| Formula | Space group | System | experiment | Functional | Remark | Result |
|---|---|---|---|---|---|---|
| CoMn₃ | P4/mmm | (001)-plane biaxial strain: +1% | - | DFT (PBE) | doubtful | a 4.093 Å; c-axis length 2.823 Å; ρ 7.853 g/cm^3; mean nearest-neighbor separation 2.486 Å; shortest center-to-vertex distance in the Mn coordination polyhedron 2.486 Å; longest Mn–X distance (X = first-shell neighbor) 2.486 Å |
| Fe3CoNi2 | C2/m | - | - | DFT (PBE) | - | a 7.842 Å; b 3.612 Å; c-axis length 5.004 Å; ρ 8.415 g/cm^3; mean nearest-neighbor separation 2.495 Å; β angle of the conventional unit cell 106.8 ° |
| Re₃B | Cmcm | at 6 gigapascals | Re3B (Cmcm): a = 2.89, b = 9.313, c = 7.258 Å (diffraction, on the paper's own axes); Re3B (Cmcm) at ambient pressure: density 19.4 g/cm³ | DFT (PBE) | - | a 2.888 Å; b 9.352 Å; c-axis length 7.302 Å; ρ 19.18 g/cm^3; mean nearest-neighbor separation 2.223 Å |
| TlSe-type GaInSe₂ | I4/mcm | (110)-plane biaxial strain: +1.5% | unstrained GaInSe2 (I4/mcm): a = 8.051, c = 6.317 Å (X-ray diffraction) | r2SCAN meta-GGA | - | a 8.131 Å; c-axis length 6.426 Å; ρ 5.356 g/cm^3; mean nearest-neighbor separation 2.633 Å; shortest center-to-vertex distance in the Ga coordination polyhedron 2.439 Å; longest Ga–X distance (X = first-shell neighbor) 2.443 Å |
| MoW₃Si₈ | P2/m | uniaxial strain ε = +0.8% along [001] | - | DFT (PBEsol) | - | a 4.511 Å; b 4.524 Å; c-axis length 7.899 Å; ρ 8.983 g/cm^3; mean nearest-neighbor separation 2.592 Å; shortest center-to-vertex distance in the W coordination polyhedron 2.606 Å |
| AlGa₃N₂AsP | Cm | - | - | DFT-LDA | - | a 7.050 Å; b 7.018 Å; c-axis length 4.961 Å; ρ 5.008 g/cm^3; mean nearest-neighbor separation 2.069 Å; β angle of the conventional unit cell 90.07 ° |
| rutile TiO2 | P42/mnm | -1.5% uniaxial strain along [001] | unstrained TiO2 (rutile, P42/mnm): a = 4.593, c = 2.961 Å, density 4.2 g/cm³ (293 K) | DFT (PBEsol) | - | a 4.615 Å; c-axis length 2.895 Å; ρ 4.303 g/cm^3; mean nearest-neighbor separation 1.931 Å; shortest center-to-vertex distance in the O coordination polyhedron 1.931 Å; longest O–X distance (X = first-shell neighbor) 1.985 Å |
| GaAl2B2N5 | Cm | - | - | DFT (PBEsol) | - | a 14.96 Å; b 2.873 Å; c-axis length 4.183 Å; ρ 4.141 g/cm^3; mean nearest-neighbor separation 1.687 Å; β angle of the conventional unit cell 106.2 ° |
| NiCoSrBaO₅ | Pmmm | - | - | DFT (PBE) | - | a 3.763 Å; b 5.579 Å; c-axis length 5.595 Å; ρ 5.975 g/cm^3; mean nearest-neighbor separation 2.065 Å; shortest center-to-vertex distance in the Sr coordination polyhedron 2.697 Å |
| Al₃InP₄ | P3m1 | - | - | DFT (PBE) | - | a 3.963 Å; c-axis length 13.04 Å; ρ 2.993 g/cm^3; mean nearest-neighbor separation 2.406 Å; shortest center-to-vertex distance in the P coordination polyhedron 2.379 Å; longest P–X distance (X = first-shell neighbor) 2.571 Å |
| TiZr₂HfN₄ | Pmm2 | - | - | DFT (PBEsol) | - | a 3.154 Å; b 4.471 Å; c-axis length 6.315 Å; ρ 8.669 g/cm^3; mean nearest-neighbor separation 2.199 Å |
| WHfO₄ | Pc | - | - | DFT (PBE) | - | a 5.063 Å; b 5.069 Å; c-axis length 5.332 Å; ρ 10.59 g/cm^3; mean nearest-neighbor separation 2.059 Å; β angle of the conventional unit cell 102.2 ° |
| Si₂GeN₄ | P2₁/m | - | - | DFT (PBEsol) | - | a 7.742 Å; b 2.965 Å; c-axis length 7.772 Å; ρ 3.959 g/cm^3; mean nearest-neighbor separation 1.749 Å; β angle of the conventional unit cell 119.6 ° |
| SrCaRu2O6 | I-42m | +2.4% biaxial strain in the (001) plane | - | DFT (PBE) | - | a 5.621 Å; c-axis length 7.652 Å; ρ 5.849 g/cm^3; mean nearest-neighbor separation 2.071 Å; shortest center-to-vertex distance in the Sr coordination polyhedron 2.504 Å; longest Sr–X distance (X = first-shell neighbor) 2.810 Å |
| TaNb4P5 | P-6m2 | -2% biaxial strain in the (0001) plane | - | DFT (PBEsol) | - | a 3.222 Å; c-axis length 16.88 Å; ρ 7.742 g/cm^3; mean nearest-neighbor separation 2.511 Å; shortest center-to-vertex distance in the Nb coordination polyhedron 2.509 Å; longest Nb–X distance (X = first-shell neighbor) 2.512 Å |
| VHfO₄ | Pc | (001)-plane biaxial strain: +2% | - | DFT (PBEsol) | - | a 4.987 Å; b 4.949 Å; c-axis length 5.209 Å; ρ 7.637 g/cm^3; mean nearest-neighbor separation 1.913 Å; shortest center-to-vertex distance in the V coordination polyhedron 1.827 Å |